First-principles data

We ran HSEsol on CdZnSnO4 in P2/m and found that its calculated energy gap is 2.3 eV.
When C10H2Cl2O2S2 in P21/c (pressurized to 2 GPa) is calculated with HSE06+D3(BJ), the calculated energy gap is 1.2 eV.
We ran HSE06@PBE on LaSn2BiO6 in R-3 (remark: doubtful: the k-points may have missed a band edge, or a crossing of bands) and found that its calculated energy gap is 2.2 eV.
Measurements on MnGeN2 (Pna21) find a band gap of 2.5 eV (powder, diffuse reflectance). We ran PBEsol+DMFT on MnGeN2 in R-3m (remark: not the ground state) and found that its calculated energy gap is 0.0 eV.
When Na2Lu2SbCl5 in I4/mmm (at 1 GPa) is calculated with PBE0-1/3, the calculated energy gap is 2.0 eV.
When Pb5HgSe6 in C2/m is calculated with HSE06, the calculated energy gap is 0.7 eV.
When SiP2O6F2 in P-3 (-1.5% (0001) biaxial strain) is calculated with HLE16, the calculated energy gap is 7.4 eV.
We ran HSE06 on IrFeZn6 in Pmm2 (remark: not the ground state) and found that its calculated energy gap is 0.0 eV.
When SrMoFeP2 in I-4m2 (120-degree spiral spin configuration) is calculated with HSE06, the calculated energy gap is 0.0 eV.
We ran DD-RSH-CAM on Ca2ZnWO6 in R3 and found that its calculated energy gap is 5.8 eV.
We ran HSE06 on MgMnF6 in Fm-3m (90-degree spiral spin configuration) and found that its calculated energy gap is 5.1 eV.
We ran DD-r2SCANH on C10H10Cl4N2Pt in C2/m (pressurized to 3 GPa) and found that its calculated energy gap is 3.1 eV.